compound, symmetry, case, theory, remark, result, lab value
zinc germanium dinitride (ZnGeN₂), R3̄m, (0001) in-plane biaxial strain of -3.6%, PBEsol, -, "softest optical mode frequency at q = 0 (negative if unstable) 106.7 1/cm; average κ_L at 300 K 11.57 W/m-K; κ_L (⊥ c, 300 K) 14.31 W/m-K; κ_L,c(300 K) 6.080 W/m-K; lattice thermal conductivity (κ_xx + κ_yy + κ_zz)/3 at 300 K with one isotope per element 11.97 W/m-K", -
RuOs3Al8, Immm, -, PBEsol, -, mean bond length at the Ru site for 14-fold coordination 2.786 Å, -
CuPtRuNb, P4mm, -, PET-MAD-S 1.6 (machine-learned potential), -, elastic constant C44 78.22 GPa; VRH Poisson's ratio 0.398, -
antifluorite dilithium sulfide, -, -, HSE06+D3(BJ), -, calculated band gap 4.34 eV, -
SnGeSi4, I-4m2, -, PBE, -, "calculated direct gap E_g,dir 0.302 eV", -
α-diplatinum silicide, -, "[100], [001] shear strain component = +3.38%", PBEsol, without LO-TO splitting, highest optical phonon frequency at Γ 358 1/cm, -
wurtzite magnesium selenide, P6₃mc, (0001) in-plane biaxial strain of +2%, PBEsol, -, "m_h* (harmonic average over directions) 0.453 m0; E_strain 4.479 meV atom⁻¹; average in-plane normal stress (+ tensile, − compressive) 1.362 GPa", -
disodium telluride (Na₂Te), Fm3̄m, [001] axis strained uniaxially by -2%, PBE, -, average volume per atom 32.4 Å³ per atom, unstrained Na2Te (Fm-3m): volume = 32.42 Å³/atom (diffraction)
fcc calcium metal, -, -, r2SCAN, -, average volume per atom 43.4 Å³ per atom, "volume = 43.63 Å³/atom (299 K, diffraction)"
GaBAs2, P-4m2, -, HSE06@PBE, -, "calculated direct gap E_g,dir 1.306 eV", -
antifluorite dilithium selenide, -, pressurized to 4 GPa, vdW-DF-cx, -, calculated band gap 2.86 eV, -
AgAl, Pmmn, -, WC, -, DOS near E_F (about ±0.2 eV) 0.230 states/eV per atom; average band velocity magnitude at E_F 9.285 10⁵ m/s, -